First-principles data

compound & symmetry & theory & result & lab value \\
\hline
Y$_{3}$Pd$_{2}$In$_{3}$ (010) surface & No. 63 & r2SCAN & work function 3.22 eV & - \\
Cu2Sb-type Mn$_{2}$Sb & - & r2SCAN & volume 18.9 Å³ per atom & volume 18.17 Å³/atom (diffraction) \\